Computed values

At the PBEsol level, BaHfZn2 (P4/mmm) shows a V/N of 23 Å³ per atom. According to PBEsol, Sr2AlTaO6 (P4/mmm) (+1% uniaxial deformation along [100]) has a V/N of 12 Å³ per atom. According to SevenNet-0 (machine-learned potential), IrMoO5 (Amm2) (under biaxial strain of +1.6% in the (001) plane) has a V/N of 14 Å³ per atom. According to PBEsol, ScGaO3 (R32) (R32 chemical order, 75% hetero-pairs) has a V/N of 11 Å³ per atom. According to LDA, TaGe2Sb (P3m1) has a V/N of 24 Å³ per atom. According to MACE-MPA-0 (machine-learned potential), HfZrNb2O8 (C222) has a V/N of 14 Å³ per atom. According to PBE, InAlN2 (P3m1) has a V/N of 13 Å³ per atom. According to PET-MAD-S 1.6 (machine-learned potential), Co4GeSi3 (R3) (under biaxial strain of -2% in the (10-10) plane) has a V/N of 11 Å³ per atom. According to r2SCAN, PbSrTi2O6 (Fm-3m) (-1% uniaxial deformation along [001]) has a V/N of 12 Å³ per atom. At the PBE level, MgZnPI (P3m1) (at 8 GPa) shows a V/N of 24 Å³ per atom. In experiments on SiO2 (P3121), the volume is 12.58 Å³/atom (diffraction). At the MACE-MPA-0 (machine-learned potential) level, SiO2 (Ima2) shows a V/N of 19 Å³ per atom. According to SevenNet-0+D3(BJ) (machine-learned potential), WMoSe4 (P-6m2) has a V/N of 20 Å³ per atom. Measurements on LiZn (Fd-3m) find a volume of 15.14 Å³/atom (diffraction). According to r2SCAN, LiZn (P4/mmm) has a V/N of 14 Å³ per atom. At the PET-OMat-S (machine-learned potential) level, KRbH2O2 (Amm2) (P = 6 GPa) shows a V/N of 14 Å³ per atom. According to PBE, LaSnPt2 (P4/mmm) has a V/N of 22 Å³ per atom. At the r2SCAN level, Sn3Ge3Si6N16 (P1) shows a V/N of 12 Å³ per atom.